DFT results

HfMnSi(201) (Pnma, No. 62) by DFT (r2SCAN) -> WF 3.9 eV
Ti3SiO8 (P-421m, No. 113) by r²SCAN+U -> bulk modulus 246 GPa
Mg3IrO6 (R-3, No. 148) by DFT (r2SCAN) -> magnetic energy difference ΔE = E_other − E_FM (lowest-energy other order) -60 meV per magnetic atom
BaTi2PdAs4 (Pbcm, No. 57) by DFT (r2SCAN) -> calculated E_gap 0.0 eV
iron monosilicide (P21/c, No. 14) by DFT (r2SCAN) -> formation energy per atom -0.2 eV/atom [experiment: FeSi (P213): formation enthalpy -18.8 kcal/mol, or -0.408 eV/atom (293 K, aluminium solution calorimetry)]
antimony sulfide (Pnma, No. 62) by HSE06+D3 -> formation energy per atom -0.3 eV/atom [experiment: formation enthalpy -141.8 kJ/mol (298 K)]
cubic perovskite strontium germanate by DFT (r2SCAN) -> V/N 11 Å³ per atom [experiment: SrGeO3 (C2/c): volume 15.91 Å³/atom (293 K, diffraction)]
InReS3 (I-4m2, No. 119) by r²SCAN+rVV10 -> formation energy per atom -0.5 eV/atom
HoRuB2(011) (Pnma, No. 62) by DFT (r2SCAN) -> WF 2.5 eV
Ag2PdAl (I4/mmm, No. 139) by DFT (r2SCAN) -> formation energy per atom -0.3 eV/atom
Sb (R-3m), (0001) surface by r²SCAN+D4 -> surface energy per unit area 0.2 J/m²
Co4Pt5Sb (P4/m, No. 83) by DFT (r2SCAN) -> V/N 14 Å³ per atom
pyrite cobalt disulfide by r²SCAN+rVV10 -> max. atomic moment 1.04 Bohr magnetons, μ_0M 0.28 T, abs((N_↑ − N_↓)/(N_↑ + N_↓)) at E_F 100 %, magnetic energy difference ΔE = E_other − E_FM (lowest-energy other order) 73 meV per magnetic atom [experiment: ordered moment 0.85 μB (for Co, neutron diffraction), saturation moment per atom 0.283 μB (pyrite)]
SmAgUO5 (P21/c, No. 14) by DFT (r2SCAN) (remark: 4f levels left out) -> calculated E_g^dir 1.70 eV
Na4B2O5 (C2/c, No. 15) by hybrid DFT (HSE06) -> calculated E_g^dir 5.70 eV
Sr2VO4F (P21/c, No. 14) by DFT (r2SCAN) -> V/N 17 Å³ per atom
Ni14O13F2 (Immm) by r²SCAN+U+rVV10 -> magnetic moment per atom 0.0 μ_B/atom
CaCO3 (P-1), (001) surface by DFT (r2SCAN) -> ionization potential (IP) 6.3 eV
Cu3FeGaRh3O9 (P3m1, No. 156) by r²SCAN+U+rVV10 -> bulk modulus 199 GPa
TiPtCu2 (P21/m, No. 11) by DFT (r2SCAN) -> formation energy per atom -0.5 eV/atom
CsIn2 (Pm-3m) by DFT (r2SCAN) -> formation energy per atom -0.2 eV/atom
CoPd2Te2 (C2, No. 5) by DFT (PBEsol) -> modulus of rigidity 24 GPa, E 67 GPa
FeSnAs (P213) by r²SCAN+rVV10 -> max. atomic moment 2.79 Bohr magnetons, μ_0M 0.00 T, abs((N_↑ − N_↓)/(N_↑ + N_↓)) at E_F 0.00 %, magnetic energy difference ΔE = E_other − E_FM (lowest-energy other order) -86 meV per magnetic atom
Cs6MgGe6Si2 (Fmm2, No. 42), temperature: 300, carriers: electrons, doping: 19 by DFT (r2SCAN) -> μ_e (AMSET, 300 K, second-best axis) 22 cm²/(V s), Fröhlich scattering fraction for electrons in the impurity-free crystal at room temperature 98 %, electron POP scattering rate at room temperature (undoped crystal) 137.8 per ps, μ_e (n = 10¹⁹ cm⁻³, 300 K, AMSET) 68 cm²/(V s), electron conductivity σ_n at room temperature (10¹⁹ electrons/cm³, AMSET) 109 S/cm, maximum n-type power factor along the best axis at room temperature (AMSET) 8.0 μW/(cm K²)
Fe4N (P312) by DFT (PBEsol) -> formation energy per atom -0.1 eV/atom [experiment: Fe4N (roaldite, Pm-3m): formation enthalpy -11.1 kJ/mol (298.15 K)]
BaSnBi (P-6m2, No. 187), without spin polarization by DFT (r2SCAN) -> V/N 39 Å³ per atom
SrLaMo (I4/mmm) by DFT (r2SCAN) (remark: the magnetic order is undecided) -> max. atomic moment 0.08 Bohr magnetons, μ_0M 0.02 T, abs((N_↑ − N_↓)/(N_↑ + N_↓)) at E_F 23 %
calcite-type iron borate by r²SCAN+U+rVV10 -> formation energy per atom -2.2 eV/atom
Ba2SrSeO6 (Fm-3m), (110) surface by DFT (r2SCAN) -> surface energy per unit area 0.9 J/m²
BaCuMgAlSe4 (I-4, No. 82) by r²SCAN+rVV10 -> calculated E_g^dir 1.71 eV
Ni2WO6 (P2/c) by r²SCAN+U -> V/N 13 Å³ per atom
CdTh5Te4 (P4/mmm, No. 123) by r²SCAN+rVV10 -> magnetic moment per atom 0.0 μ_B/atom